DFT results

V2CO (space group P6_3/mmc, no. 194), +3.6% [0001]/[1-100] shear strain; r²SCAN+D3(BJ); DOS near EF (about ±0.2 eV): 0.553 states/eV per atom; strain-induced change in total energy: 3.980 meV/atom; shearing stress: 3.875 GPa
SnZnY (space group P6_3/mmc, no. 194); HSE06; computed VBM–CBM gap: 0.00 eV
Al2HgTe4 (space group P-42m, no. 111); PBEsol; compression modulus: 34 GPa
Zr6FeGa5 (space group Immm); PBEsol; longitudinal wave speed cL in a polycrystal: 4.906 km/s; shear sound speed (polycrystalline): 2.507 km/s; Debye temperature from elastic constants: 320.6 K
Co2O3 (space group Ia-3); r2SCAN; volume per atom: 8.7 Å³/atom
Sr2YScAu4Zn4 (space group C2/m); r²SCAN+rVV10+SOC; computed VBM–CBM gap: 0.00 eV
MnCo2In3 (space group P4/mmm); r2SCAN; volume per atom: 16.1 Å³/atom
Zn6ScY5 (space group Immm, no. 71); r2SCAN; DOS near EF (about ±0.4 eV): 0.772 states/eV per atom
Bi4In4KRb3H4 (space group R3m, no. 160); HSE06; computed direct gap Eg,dir: 0.435 eV
Ni2Fe3Co2 (space group R3m, no. 160), using the Co2Pd3Ni2 cell parameters; PBEsol; DOS near EF (about ±0.2 eV): 1.294 states/eV per atom; DOS spin polarization near EF: -73.75 %; highest spin moment of any atom: 2.757 μB
CeOBiS2 (space group P4/nmm, no. 129); rev-vdW-DF2; enthalpy of formation: -1.87 eV atom⁻¹
BiGaNi2Hf2 (space group P-4m2, no. 115); BLYP; volume per atom: 19.7 Å³/atom
Al3Ga3InSb7 (space group R3m, no. 160); r2SCAN; second-order elastic constant C13: 26.14 GPa; second-order elastic constant C33: 107.5 GPa; second-order elastic constant C44: 27.83 GPa; ν_VRH: 0.251; empirically estimated Vickers hardness: 4.749 GPa; longitudinal wave speed cL in a polycrystal: 4.359 km/s
PbMgSn3Se2Te3 (space group Amm2), -1% biaxial strain in the (001) plane; HSE06; computed direct gap Eg,dir: 0.504 eV
Cr2Pd3Pt5 (space group Pm), spins alternating (001) planes; PBEsol+SOC; net magnetization: 0.01 μB per atom
SbTlF6 (space group R-3, no. 148); AM05; volume per atom: 20.7 Å³/atom
Ti2Pd2GaSb (space group Fdd2); HSE06; unit-cell edge length a: 8.545 Å; lattice parameter b: 8.548 Å; cell length c: 12.06 Å; calculated density: 7.540 g/cm^3; average nearest-neighbor distance: 2.572 Å
Ga2Ru8TaZr5 (space group P2/m, no. 10), (100) in-plane biaxial strain of +2.4%, no out-of-plane cell relaxation; PBEsol; DOS near EF (about ±0.4 eV): 0.327 states/eV per atom; strain-induced change in total energy: 25.81 meV/atom; average in-plane stress (tensile positive): 10.24 GPa
Sc3Ga2N5 (space group C2/m, no. 12), ε_biax = +2% in the (010) plane; HSE06; computed direct gap Eg,dir: 2.763 eV
YFeNi4 (space group F-43m); r2SCAN; enthalpy of formation: -0.17 eV atom⁻¹
Al2Ga2Se3S (space group P3m1, no. 156), at 2 GPa; PBEsol+D3; computed VBM–CBM gap: 0.70 eV
Sc2CoVO6 (space group R3); r²SCAN+rVV10; net magnetization: 0.40 μB per atom
AlAuNb (space group P6_3/mmc, no. 194); PET-MAD-S 1.6 (machine-learned potential); shear modulus (VRH average): 64.09 GPa; isotropic Young's modulus in the Voigt–Reuss–Hill (VRH) scheme: 169.1 GPa; second-order elastic constant C11: 248.2 GPa; second-order elastic constant C12: 134.1 GPa; second-order elastic constant C13: 101.4 GPa; second-order elastic constant C33: 238.6 GPa
Hg3GeO4 (space group P1, no. 1); PBEsol+D3(BJ); volume per atom: 16.4 Å³/atom
rock-salt HfN (space group Fm-3m, no. 225); r²SCAN+SOC; volume per atom: 11.5 Å³/atom; vs experiment: volume 11.53 Å³/atom (diffraction)
CuRu2Hf (space group P4/mmm, no. 123), at 4 GPa; PBEsol; DOS near EF (about ±0.2 eV): 1.104 states/eV per atom; average Fermi velocity: 3.421 10⁵ m/s
BaGe3Te4 (space group Pm, no. 6), ε_biax = +0.75% in the (100) plane; LDA; CBM effective mass: 0.30 m_0
KRbS (space group Pnma, no. 62); PBEsol; CBM effective mass: 0.30 m_0
Ti2In2O7 (space group C2/m, no. 12), ε_biax = -2% in the (001) plane; B1WC; computed VBM–CBM gap: 4.70 eV
La3B2C2N2 (space group C2/m, no. 12), ε_biax = -1% in the (100) plane; CHGNet 0.3.0 (machine-learned potential); strain-induced change in total energy: 1.198 meV/atom; average in-plane stress (tensile positive): -1.132 GPa
NiCa2O3F (space group P4/nmm, no. 129); HSE06; frequency of the lowest Γ-point optical mode (negative values denote imaginary frequencies): 61.82 cm⁻¹
KBiNb2O6 (space group I-42m); vdW-DF-C09; volume per atom: 13.0 Å³/atom